Simulation summary

Calculations on A15 trivanadium silicide with DFT-PBEsol yield a single-crystal elastic constant C33 of 248 GPa, a single-crystal elastic constant C44 of 75.0 GPa and a single-crystal elastic constant C66 of 75.0 GPa. Experiment gives V3Si (Pm-3n) a C44 of 80.9 GPa (300 K).
Calculations on rhombohedral cobalt(II) carbonate (R-3c, #167) with PBE0 yield a single-crystal elastic constant C33 of 156 GPa, a single-crystal elastic constant C44 of 51.6 GPa and a single-crystal elastic constant C66 of 76.1 GPa.
Calculations on hauerite (manganese disulfide) with rVV10 yield a single-crystal elastic constant C33 of 321 GPa, a single-crystal elastic constant C44 of 74.6 GPa and a single-crystal elastic constant C66 of 74.6 GPa.
Calculations on spinel cadmium chromium selenide (Fd-3m, #227) with RPBE yield a single-crystal elastic constant C33 of 81.2 GPa, a single-crystal elastic constant C44 of 31.8 GPa and a single-crystal elastic constant C66 of 31.8 GPa.
With revPBE, we obtain for rock-salt titanium monocarbide a single-crystal elastic constant C33 of 490 GPa, a single-crystal elastic constant C44 of 167 GPa and a single-crystal elastic constant C66 of 167 GPa. Experimentally, TiC (Fm-3m) has a C44 of 175 GPa (cubic, single crystal, 298 K).
With r2SCANh, we obtain for bcc tantalum metal a single-crystal elastic constant C33 of 282 GPa, a single-crystal elastic constant C44 of 82.9 GPa and a single-crystal elastic constant C66 of 82.9 GPa. Experiment gives Ta (Im-3m) a C44 of 82.5 GPa (single crystal, 293 K, adiabatic).
With revPBE+D3, we obtain for gahnite (zinc aluminate) a single-crystal elastic constant C33 of 279 GPa, a single-crystal elastic constant C44 of 138 GPa and a single-crystal elastic constant C66 of 138 GPa. Experiment gives it a C44 of 139 GPa (spinel, single crystal, 298 K, Brillouin scattering).
Calculations on rock-salt yttrium antimonide (Fm-3m, #225) with DFT (LDA) yield a single-crystal elastic constant C33 of 176 GPa, a single-crystal elastic constant C44 of 24.6 GPa and a single-crystal elastic constant C66 of 24.6 GPa.
Calculations on scheelite calcium tungsten oxide with DFT-PBE yield a single-crystal elastic constant C33 of 113 GPa, a single-crystal elastic constant C44 of 27.7 GPa and a single-crystal elastic constant C66 of 34.2 GPa. As measured, it has a C33 of 130.18 GPa (single crystal), a C44 of 33.609 GPa (single crystal) and a C66 of 38.7 GPa (tetragonal, single crystal, 298 K).
Calculations on alpha-spodumene (LiAlSi2O6) with BLYP yield a single-crystal elastic constant C33 of 245 GPa, a single-crystal elastic constant C44 of 92.7 GPa and a single-crystal elastic constant C66 of 49.2 GPa.
Calculations on hexagonal Ti3GeC2 (P63/mmc, #194) with vdW-DF3-opt2 yield a single-crystal elastic constant C33 of 339 GPa, a single-crystal elastic constant C44 of 139 GPa and a single-crystal elastic constant C66 of 136 GPa.
With r2SCAN+D4, we obtain for rock-salt potassium iodide a single-crystal elastic constant C33 of 32.6 GPa, a single-crystal elastic constant C44 of 3.9 GPa and a single-crystal elastic constant C66 of 3.9 GPa. Measurements on it find a C44 of 3.8 GPa (single crystal, 298 K).
Calculations on ScAlO3 perovskite (Pnma) with LAK yield a single-crystal elastic constant C33 of 416 GPa, a single-crystal elastic constant C44 of 130 GPa and a single-crystal elastic constant C66 of 167 GPa.
With B3LYP, we obtain for rutile (titania) a single-crystal elastic constant C33 of 518 GPa, a single-crystal elastic constant C44 of 128 GPa and a single-crystal elastic constant C66 of 229 GPa. Measurements on it find a C33 of 480 GPa (rutile, 298 K), a C44 of 125 GPa (rutile, single crystal, 293 K) and a C66 of 192 GPa.
With rVV10, we obtain for rock-salt tin(II) telluride (Fm-3m, #225) a single-crystal elastic constant C33 of 113 GPa, a single-crystal elastic constant C44 of 15.9 GPa and a single-crystal elastic constant C66 of 15.9 GPa. Measurements on SnTe (Fm-3m) find a C44 of 11.72 GPa (298 K).
Calculations on brownmillerite Sr2Co2O5 (Ima2, #46) with r2SCAN+rVV10 yield a single-crystal elastic constant C33 of 199 GPa, a single-crystal elastic constant C44 of 51.3 GPa and a single-crystal elastic constant C66 of 57.6 GPa.
Calculations on trigonal lead germanate (P3, #143) with AM05 yield a single-crystal elastic constant C33 of 68.1 GPa, a single-crystal elastic constant C44 of 17.3 GPa and a single-crystal elastic constant C66 of 19.0 GPa. In experiments on it, the C33 is 94.2 GPa (298 K, ultrasonic), the C44 is 22.3 GPa (298 K, ultrasonic) and the C66 is 21.3 GPa (298 K, ultrasonic pulse superposition).
With optB88-vdW, we obtain for CsCl-type LaAg (Pm-3m) a single-crystal elastic constant C33 of 67.1 GPa, a single-crystal elastic constant C44 of 22.5 GPa and a single-crystal elastic constant C66 of 22.5 GPa. As measured, LaAg (Pm-3m) has a C44 of 20.9 GPa (270 K, elastic constant measurement).
Calculations on α-titanium silicocarbide with BEEF-vdW yield a single-crystal elastic constant C33 of 355 GPa, a single-crystal elastic constant C44 of 155 GPa and a single-crystal elastic constant C66 of 138 GPa.
Calculations on 211 MAX phase Ta2AlC with HSE06+D3 yield a single-crystal elastic constant C33 of 388 GPa, a single-crystal elastic constant C44 of 187 GPa and a single-crystal elastic constant C66 of 114 GPa.
Calculations on LaRu4Sb12 (Im-3) with r2SCAN+D4 yield a single-crystal elastic constant C33 of 215 GPa, a single-crystal elastic constant C44 of 45.9 GPa and a single-crystal elastic constant C66 of 45.9 GPa.
Calculations on Nb2AlC MAX phase (P63/mmc) with r2SCAN+D4 yield a single-crystal elastic constant C33 of 316 GPa, a single-crystal elastic constant C44 of 150 GPa and a single-crystal elastic constant C66 of 112 GPa.
Calculations on DyVO4 (I41/amd) with revTPSS yield a single-crystal elastic constant C33 of 314 GPa, a single-crystal elastic constant C44 of 45.6 GPa and a single-crystal elastic constant C66 of 16.4 GPa. Experimentally, DyVO4 (I41/amd) has a C66 of 15 GPa.
Calculations on skutterudite rhodium triantimonide with r2SCAN+rVV10 yield a single-crystal elastic constant C33 of 200 GPa, a single-crystal elastic constant C44 of 53.1 GPa and a single-crystal elastic constant C66 of 53.1 GPa.